Calculated properties

Crystal; Symmetry; System; observed; Method; Remark; Result
Au1 S2 Y1; C2/m; constrained to the YAuSe2 lattice; -; HSE06; -; computed minimum direct band gap 3.661 eV
Zn3S2Te; I-4m2; +1.2% biaxial strain in the (001) plane; -; HSE06; -; "computed minimum direct band gap 2.165 eV; strain energy E_s 1.453 meV/atom; half-trace of the in-plane stress tensor (compression negative) 0.973 GPa"
Pb1 Pt3 Si2 Ti3; Imm2; -; -; rev-vdW-DF2; -; computed minimum direct band gap 1.017 eV
Ag1 S1 Se1 Y1; P3m1; +1% (0001) biaxial strain; -; MS-B86bl; -; computed minimum direct band gap 1.912 eV
GaAlPSb; P-4m2; at 3 GPa; -; MN15; -; computed minimum direct band gap 2.249 eV
MgZnO2; P4/mmm; at 5 GPa; MgZnO2 (alloy, P63mc): band gap = 4.5 eV (film); TPSS; -; computed minimum direct band gap 3.411 eV
wurtzite AlAs; P63mc; -; AlAs (cubic, F-43m): smallest direct gap = 2.95 eV; PBEsol; -; computed minimum direct band gap 1.700 eV
Be1 C1 N2; I-4m2; under uniaxial strain of -2% in the [001] direction; -; r²SCAN+D3(BJ); -; computed minimum direct band gap 4.774 eV
Ag2 Ge1 Hg1 S4; I-42m; -2% (001) biaxial strain; -; DSH; -; computed minimum direct band gap 1.701 eV
Ag1 Sr1 Te3 Y1; Cmcm; constrained to the BaYAgTe3 lattice; -; HSE06; -; computed minimum direct band gap 1.733 eV
silver diphosphide; P21/c; +2% (100) biaxial strain, out-of-plane dimension fixed; -; HSE06; -; computed minimum direct band gap 1.372 eV
CuAgGaBO4; I-4; -; -; HSE06; doubtful; computed minimum direct band gap 1.569 eV
Ag2 Cu1 Te4 V1; P-42m; -; -; HSE06; -; computed minimum direct band gap 1.274 eV
Ge1 O7 Sc2 Si1; Cm; -; -; PBEsol; -; computed minimum direct band gap 4.647 eV
KBaSb; P63/mmc; -; -; PBE0-1/3; -; computed minimum direct band gap 1.952 eV
beta-strontium carbodiimide; -; -; -; AM05; -; computed minimum direct band gap 4.408 eV